Calculated properties

Crystal  Symmetry  System  Method  Calculated band-gap energy [eV]  experiment
Nb6Ga2C  P4/mmm  -  HSE12s  0.00  -
ordered Ga₀.₆Al₀.₄N  Imm2  -  DD-RSH-CAM  4.38  Ga0.6Al0.4N (alloy, wurtzite, P63mc): band gap = 4.22 eV (film, 295 K, optical transmission)
ZrSe  P-6m2  with the lattice vectors of ZrTe  HISS  0.00  -
LiBaInSb₂  I-4m2  -  LAK  0.39  -
ordered FrNaTe₀.₅Se₀.₅  Imma  -  DFT (r2SCAN)  2.16  -
Na₂AcLuSe₄  P2/m  -  hybrid DFT (HSE06)  2.91  -
Sr₂Ca₂SbBiO  I4mm  uniaxially strained by -2% along [001]  hybrid DFT (HSE06)  1.39  -
La₃O₄Br  P4/mmm  with the lattice vectors of Ac₃O₄Br  hybrid DFT (HSE06)  4.05  -
Na2K  P63/mmc  -  DFT-PBEsol  0.00  -
SrCuF₄  I4/mcm  -  SCAN  2.69  -
ordered Mg₀.₇₅Zn₀.₂₅O  Imm2  P = 12 GPa  hybrid DFT (HSE06)  4.55  -
indium phosphide  -  -  hybrid DFT (HSE06)  1.39  band gap = 1.35 eV (300 K)